Fe3Pd (Immm) by DFT (PBEsol) -> V/N 12 Å^3/atom; vs measured: Fe3Pd (Pm-3m): volume 13.91 Å³/atom (diffraction)
Bi₂O₂Te (I4/mmm) by DFT (PBEsol) -> V/N 20 Å^3/atom
Ga₂In₂NSb₃ (R3̄m) by SevenNet-0 (machine-learned potential) -> V/N 22 Å^3/atom
Ga₂Pt₂La (P4/nmm) by DFT (PBEsol) -> V/N 19 Å^3/atom